Simulation summary

Crystal; Space group; Case; Functional; Remark; Result; experiment
Ti₂ZrMoC₄; R3m; neutral V_C center (next to 3 Mo and 3 Ti), supercell size: 32 atoms, reference: pure elements; DFT-PBEsol; -; E_form -0.12 eV; -
MnCo₃Ga₂; P3̄m1; neutral Ga_Mn center, supercell size: 36 atoms, reference: pure elements; DFT-PBEsol; -; E_form -0.31 eV; -
La₂AsSe; I4₁/amd; -; DFT-HSE06; -; computed energy band gap 0.00 eV; -
W₃Mo; C2/m; neutral V_W center (site 2 of 3), supercell size: 32 atoms, chemical potential limit: Mo-rich; r²SCAN+D3(BJ)-ATM; doubtful; E_form 3.57 eV; -
NbMoWSSe₅; Cm; -; DFT (LDA); -; computed energy band gap 0.00 eV; -
ZrCuAl; P31m; neutral V_Zr center, 27-atom supercell; TM; -; near-Fermi-level density of states (DOS, window half-width ≈ 0.4 eV) 0.594 states/eV per atom; -
PdAg₈; I4/mmm; -; DFT-PBEsol; -; near-Fermi-level density of states (DOS, window half-width ≈ 0.2 eV) 0.254 states/eV per atom; -
In₅P₂As₃; I4̄m2; -; DFT-r2SCAN; -; harmonic mean of the directional hole effective masses 0.084 mₑ; -
Ti₅ZnAl₂; C2/m; Cd_Al center, site fraction 1/8; vdW-DF2; -; near-Fermi-level density of states (DOS, window half-width ≈ 0.4 eV) 1.042 states/eV per atom; -
Ta₅Mo₃; C2/m; Zr_Ta center (site 3 of 3), site fraction 1/15; DFT-PBEsol; -; near-Fermi-level density of states (DOS, window half-width ≈ 0.4 eV) 0.843 states/eV per atom; -
Ag₃SeF₂(010) slab; Immm; 7.7 Å slab; DFT-PBEsol; doubtful; work function φ 5.03 eV; -
Cu₄ZnCdSn₂S₈; C2; -; DFT-r2SCAN; -; me* 0.10 mₑ; -
WRu₂(001) slab; I4₁/amd; 5.9 Å slab; r²SCAN+rVV10; -; work function φ 5.04 eV; -
trirutile-type MgTa₂O₆; -; -; OFR2; -; "computed max. energy gap near EF 2.950 eV; computed energy gap between occupied and unoccupied states 2.950 eV"; band gap = 4.28 eV (absorption edge in optical transmission)
SrCoSeO₆; P312; -; SOGGA; -; "near-Fermi-level density of states (DOS, window half-width ≈ 0.4 eV) 0.406 states/eV per atom; spin polarization near the Fermi level -70.37 %; largest local magnetic moment (spin contribution) 0.673 μ_B"; -
TiMo₃C₂N₂; P3m1; neutral V_Mo center (site 1 of 3), 32-atom supercell; DFT-PBEsol; -; "mean radial shift ⟨Δr⟩ of the defect's first neighbours (negative if inward) 0.087 Å; maximum change in position of a host atom 0.187 Å"; -